According to r2SCAN+SOC, the Zn₄PtY₅ (110) surface (No. 123) (thickness t = 7.5 Å) has a theoretical band gap of 0.0 eV.
At the DFT-PBEsol level, MgSc2Co (P4/mmm) (remark: without LO-TO splitting) shows a highest zone-center phonon frequency of 248 cm⁻¹.
At the hybrid DFT (HSE06) level, Mn incorporated on the Sn sublattice in D019 SnTi₃ (25% Mn doping) shows a spin polarisation near the Fermi level of 17.11 %, a net spin moment of the cell of 2.943 μB and a largest spin moment on one atom of 4.378 μB.
According to BLYP, the (11-20) surface of ScNbC2 (P63/mmc) (4.8 Å film) (remark: doubtful: it includes the strain energy of another functional's geometry) has a surface energy of 2.5 J/m².
At the r2SCAN+SOC level, Ga incorporated on the Pt sublattice in L12 InPt₃ (1/24 substitution) (remark: doubtful: it includes the strain energy of another functional's geometry) shows a substitution energy of -0.8 eV.
According to GLLB-SC, Be₂SrPAs (No. 107) has a mean electron effective mass of 0.29 electron masses.
According to DFT-PBEsol, the Ag₅Zr (110) surface (No. 123) (thickness t = 4.1 Å) has a surface energy of 1.3 J/m².
At the SevenNet-l3i5 (machine-learned potential) level, ZrVS4 (Pc) (remark: doubtful: it relaxed to a cell whose proportions differ from the given one's by over 8%) shows a formation energy of -1.0 eV per atom.
According to AM05, Ge incorporated on the Ir sublattice in B2 AlIr (No. 221) (1/16 substitution) has a density of states within about 0.4 eV of the Fermi level of 0.270 states/eV per atom.
At the PET-MAD-S 1.6 (machine-learned potential) level, the Ta₂Ca₂O₇ (110) surface (No. 12) (thickness t = 16.3 Å) shows a surface energy of 0.9 J/m².
According to DFT (LDA), Hf substituting for Ti in TiCu2Al (Fm-3m) (1 in 8) has a substitution energy of 0.0 eV.
According to mBEEF, S incorporated on the O sublattice (site 1 of 9) in TiO (No. 6) (1/18 substitution) has a density of states within about 0.4 eV of the Fermi level of 0.278 states/eV per atom.
At the BEEF-vdW level, a neutral Ir vacancy in IrGe2 (C2/m) (36-atom cell) shows a density of states within about 0.4 eV of the Fermi level of 0.355 states/eV per atom.
According to rev-vdW-DF2, CuCoC₈N₁₂ (No. 65) (remark: not the ground state; doubtful) has a net magnetic moment of 0.1 μB per atom.
According to DFT (r2SCAN), a neutral missing O atom in ScSrPO (No. 26) (periodic cell with 32 atoms) has a theoretical widest gap near the Fermi level of 0.760 eV and a theoretical gap between filled and empty levels of 0.745 eV.
According to DFT-PBEsol, Lu incorporated on the Mo sublattice in AlB2-type MoB₂ (25% Lu doping) has a density of states within about 0.4 eV of the Fermi level of 0.390 states/eV per atom.
At the hybrid DFT (HSE06) level, the Mo₆Ta (112̄0) surface (No. 148) (thickness t = 5.9 Å) shows a density of states within about 0.2 eV of the Fermi level of 0.811 states/eV per atom.
At the hybrid DFT (HSE06) level, neutral antisite Y on the Te sublattice (site 1 of 2) in Y₈SiBi₃Te₄ (No. 166) (periodic cell with 32 atoms) shows a density of states within about 0.4 eV of the Fermi level of 0.398 states/eV per atom.
At the DFT (r2SCAN) level, Zn₂Cd₃Mg₃O₈ (No. 12) shows a theoretical widest gap near the Fermi level of 1.715 eV and a theoretical gap between filled and empty levels of 1.715 eV.
According to DFT-PBEsol, neutral antisite As on the In sublattice in Ga₂InAs₃ (No. 25) (periodic cell with 24 atoms) (remark: doubtful) has a net spin moment of the cell of 0.183 μB and a largest spin moment on one atom of 0.022 μB.
At the rMS-RPBEl level, As incorporated on the Si sublattice in Au₂YSi₂ (No. 139) (1/10 substitution) (remark: doubtful: it includes the strain energy of another functional's geometry) shows a substitution energy of 0.5 eV.
According to MACE-MPA-0 (machine-learned potential), a neutral Se vacancy (site 7 of 7) in WMo3Se7Te (Pm) (24-atom cell, from the pure elements) (remark: doubtful: it includes the strain energy of another functional's geometry) has a formation energy of 2.5 eV.
According to hybrid DFT (HSE06), the (100) surface of LaCN2F (Cmcm) (5.8 Å film) has a theoretical band gap of 4.2 eV.
According to DFT (r2SCAN), neutral antisite Pt on the Co sublattice in PtCoMn₆ (No. 123) (supercell size: 32 atoms, reference: pure elements) (remark: doubtful: it includes the strain energy of another functional's geometry) has a formation energy of -6.1 eV.
According to DFT-PBEsol, the (101) surface of La2Sc4Ge3O2 (I4/mmm) (8.4 Å film) has a theoretical band gap of 0.0 eV.
At the PET-OMAD-S (machine-learned potential) level, neutral antisite Y on the Al sublattice in AlPtY₂ (No. 123) (supercell size: 32 atoms, reference: pure elements) shows a formation energy of 1.4 eV.
According to MGGAC, neutral antisite C on the Mo sublattice in MoTa₂Si₂C₅ (No. 156) (periodic cell with 40 atoms) has a density of states within about 0.4 eV of the Fermi level of 0.344 states/eV per atom.
According to DFT-PBEsol, a neutral Au vacancy (site 1 of 4) in AuInSn (Cm) (36-atom cell, from the pure elements) has a formation energy of 1.1 eV.
According to hybrid DFT (HSE06), Sn incorporated on the Ti sublattice in RuTiO₃ (No. 11) (1/8 substitution) has a theoretical widest gap near the Fermi level of 2.086 eV and a theoretical gap between filled and empty levels of 2.086 eV.
At the PET-OMat-S (machine-learned potential) level, Fe incorporated on the Pt sublattice in NiAs-type SnPt (No. 194) (1/16 substitution) shows a substitution energy of 1.5 eV.
At the r2SCAN+D3(BJ)-ATM level, vanadium incorporated on the Te sublattice in TeO₃ (No. 182) (1/12 substitution) shows a theoretical widest gap near the Fermi level of 1.015 eV and a theoretical gap between filled and empty levels of 0.000 eV. Experiment gives undoped TeO3 (VF3-type rhombohedral (phase I, beta-TeO3), R-3c) a band gap of 3.25 eV (powder).
At the BLYP level, Si incorporated on the C sublattice (site 3 of 3) in Zr₈C₄O (No. 115) (1/8 substitution) shows a density of states within about 0.4 eV of the Fermi level of 0.590 states/eV per atom.